Computed values

r2SCAN meta-GGA gives tetragonal Pt<sub>7</sub>V [I4/mmm] a volume of 15.0 Å³/atom.
r2SCAN meta-GGA gives monoclinic In<sub>2</sub>Pt<sub>3</sub>Mg [P2/m] a volume of 17.0 Å³/atom.
r2SCAN meta-GGA gives orthorhombic Ga<sub>3</sub>InBa<sub>4</sub> [Pmm2] a volume of 37.0 Å³/atom.
r2SCAN meta-GGA gives MgGa3Sn [Pmmn] a volume of 21.0 Å³/atom.
r2SCAN meta-GGA gives orthorhombic NiLaAs<sub>2</sub> [Cmcm] a volume of 19.7 Å³/atom.
r2SCAN meta-GGA gives orthorhombic Zn<sub>3</sub>V<sub>12</sub>Ge [Pmmm] a volume of 13.7 Å³/atom.
r2SCAN meta-GGA predicts that tetragonal AuIr<sub>4</sub>La<sub>2</sub>Sb<sub>3</sub> [P-4m2] has a volume of 21.4 Å³/atom.
r2SCAN meta-GGA gives orthorhombic Ca<sub>2</sub>SiN<sub>2</sub> [Cmce] a volume of 15.1 Å³/atom.
r2SCAN meta-GGA predicts that orthorhombic ReHo<sub>3</sub>O<sub>7</sub> [C222<sub>1</sub>] has a volume of 12.9 Å³/atom.
r2SCAN meta-GGA predicts that Ba4PbF10 [I4/mmm] has a volume of 19.3 Å³/atom.
r2SCAN meta-GGA gives tetragonal Au<sub>5</sub>Sb [P4/mmm] a volume of 19.0 Å³/atom.
r2SCAN+rVV10 predicts that AgHg2RhF8 [P2/m] has a volume of 13.5 Å³/atom.
r2SCAN meta-GGA predicts that hexagonal Zn<sub>2</sub>V<sub>6</sub>C [P-62m] has a volume of 12.5 Å³/atom.
r2SCAN meta-GGA gives tetragonal Ir<sub>4</sub>La<sub>2</sub>GeP<sub>3</sub> [P-4m2] a volume of 17.3 Å³/atom.
In experiments on C6H17BClN (P21), the volume is 8.33 Å³/atom (150 K, diffraction). r2SCAN+rVV10 predicts that monoclinic C<sub>6</sub>H<sub>17</sub>BClN [P2<sub>1</sub>] has a volume of 7.8 Å³/atom.
r2SCAN meta-GGA gives trigonal SnK<sub>2</sub>F<sub>6</sub> [P-3m1] a volume of 15.2 Å³/atom.
r2SCAN meta-GGA predicts that La3PtAg2In3 [P-62m] has a volume of 25.3 Å³/atom.
r2SCAN+rVV10 predicts that Na₃ScCr₂Te₆ [C2/m] has a volume of 26.8 Å³/atom.
r2SCAN meta-GGA gives LaHfTaN3 [P21/m] a volume of 13.2 Å³/atom.
r2SCAN meta-GGA predicts that orthorhombic Cu<sub>2</sub>MgSr<sub>6</sub> [Immm] has a volume of 38.3 Å³/atom.
r2SCAN meta-GGA predicts that trigonal Cu<sub>2</sub>Pd<sub>7</sub> [P-31m] has a volume of 14.2 Å³/atom.
r2SCAN+rVV10 gives K6AuI5 [C2/m] a volume of 41.8 Å³/atom.
r2SCAN meta-GGA predicts that tetragonal Ni<sub>2</sub>YGe<sub>2</sub> [I4/mmm] has a volume of 15.9 Å³/atom.
r2SCAN meta-GGA predicts that trigonal Re<sub>2</sub>CaBa<sub>3</sub>O<sub>9</sub> [P-3m1] has a volume of 14.1 Å³/atom.